DFT results

| Compound | Symmetry | System | Functional | Remark | Result | measured |
|---|---|---|---|---|---|---|
| Pb1 Se6 Si2 Sn1 | P312 | - | r2SCAN | doubtful: the gap is so narrow that the bands may be inverted | me* 0.42 mₑ | - |
| Ag1 Cu3 Pt1 | R3m | - | PBEsol | without LO-TO splitting | highest-frequency Γ mode without LO–TO splitting 252 cm⁻¹ | - |
| Ca2 Cl6 Pb1 | C2/m | - | rVV10 | - | lowest zone-centre optic mode frequency (negative when imaginary) 20.73 cm⁻¹ | - |
| Au2 Lu1 O6 Sc1 | P2/m | - | r2SCAN | doubtful | lowest zone-centre optic mode frequency (negative when imaginary) 54.44 cm⁻¹ | - |
| Al5As4Sb | I-4m2 | -0.5% uniaxial strain along [001] | PBEsol | - | calculated Eg 1.0 eV | - |
| In1 K1 S2 | R-3m | - | HSE06 | - | V/N 24 Å³ per atom | In1 K1 S2 (C2/c): volume 27.91 Å³/atom (diffraction) |
| Sr4NiPtCu2P4 | Imm2 | - | SevenNet-0 (machine-learned potential) | - | compression modulus 74 GPa | - |
| Cd2 In1 Sr1 Zn1 | C2 | - | OFR2 | - | V/N 24 Å³ per atom | - |
| Cl4 Cu1 In1 | I-4 | - | vdW-DF3-opt2 | - | me* 0.42 mₑ | - |
| Au3 Rh1 V4 | I4/mmm | - | HSE06 | doubtful: a missing or small moment may come from starting with too little spin, or none | DOS within ~0.2 eV of EF 0.520 states/eV per atom | - |
| Ba2 Sr1 Zn1 | P4/mmm | - | WC | - | DOS within ~0.2 eV of EF 1.157 states/eV per atom; mean Fermi velocity ⟨vF⟩ 2.906 10⁵ m/s | - |
| As2 S1 Se1 Te1 | P2/m | - | rVV10 | - | V/N 25 Å³ per atom | - |
| Sb2 Se2 Te1 | R3m | - | optB88-vdW | without LO-TO splitting | highest-frequency Γ mode without LO–TO splitting 182 cm⁻¹ | - |
| ordered In₀.₅Al₀.₅Sb | P3m1 | -2.25% biaxial strain in the (0001) plane | PBEsol+D3(BJ) | - | calculated Eg 0.3 eV | - |
| ordered In₀.₂₅Al₀.₇₅Sb₀.₅As₀.₅ | Cm | +0.8% biaxial strain in the (010) plane | LDA | - | calculated Eg 0.0 eV | - |
| Be5 Cd1 Hg1 S7 | R3m | - | HSE06 | - | calculated minimum direct band gap 2.264 eV | - |
| In1 Nb1 O3 | R3m | - | HSE06 | - | calculated minimum direct band gap 1.721 eV | - |
| alpha-PbO2-type tin(IV) oxide | - | +1.6% biaxial strain in the (001) plane | LDA (VWN) | - | calculated Eg 1.1 eV | SnO2 (Pbcn): band gap 3.74 eV (film, optical transmission) |
| Ca2 Pb1 Se1 Sr1 Te3 | Pm | - | AM05 | - | V/N 32 Å³ per atom | - |
| LuAgSe2 | P2/m | - | LAK | - | calculated minimum direct band gap 2.138 eV | - |
| ordered Si₀.₅Ge₀.₅O₂ | I-4m2 | - | r2SCAN | - | lowest zone-centre optic mode frequency (negative when imaginary) 268.3 cm⁻¹; average lattice thermal conductivity at 300 K 37.61 W m⁻¹ K⁻¹; lattice thermal conductivity κ⊥ (normal to c) at 300 K 38.00 W m⁻¹ K⁻¹; lattice thermal conductivity κL along c at 300 K 36.82 W m⁻¹ K⁻¹; isotropic average of the lattice thermal conductivity tensor at 300 K in the absence of isotopic disorder 38.59 W m⁻¹ K⁻¹ | - |
| Al2 La1 Y1 | P4/mmm | - | rMS-RPBEl | - | formation energy per atom -0.4 eV/atom | - |
| ordered Sr₀.₇₅Ca₁.₂₅NF | Cm | - | HSE06 | - | formation energy per atom -2.0 eV/atom | - |
| Ag1 Al1 Cu2 | P2/m | on the lattice of NiAgCu2 | LDA | - | DOS within ~0.2 eV of EF 0.276 states/eV per atom; mean Fermi velocity ⟨vF⟩ 9.243 10⁵ m/s | - |
| As1 S1 Si1 | P-1 | +2.4% uniaxial strain along [100] | PET-MAD-S 1.6+D3(BJ) (machine-learned potential) | - | strain energy 1.204 meV/atom; applied uniaxial stress (σ > 0 for tension) 0.723 GPa | - |
| Fe3Ge | Pm-3n | - | AM05 | doubtful: it includes the strain energy of another functional's geometry | formation energy per atom -0.1 eV/atom | - |
| Br3 I2 Nb1 Rb2 Se1 | Fmm2 | - | mBEEF | doubtful | me* 1.66 mₑ | - |
| Na3Sr3AsSb2 | P-62m | at 1.5 GPa | PET-OMat-S (machine-learned potential) | without LO-TO splitting | highest-frequency Γ mode without LO–TO splitting 207 cm⁻¹ | - |
| C3 Si1 Ti1 V1 | P3m1 | at 3 GPa | LDA | - | V/N 11 Å³ per atom | - |
| Ca1 Ge1 Se4 Zn1 | I-4 | - | PBEsol | - | me* 0.31 mₑ | - |
| B3 Ca4 Li1 N6 | Im-3m | on the lattice of LiSr4B3N6 | r2SCAN0 | - | calculated Eg 3.9 eV | - |
| As1 Mn2 P1 Se8 | P-1 | - | r2SCAN+rVV10 | - | formation energy per atom -0.4 eV/atom | - |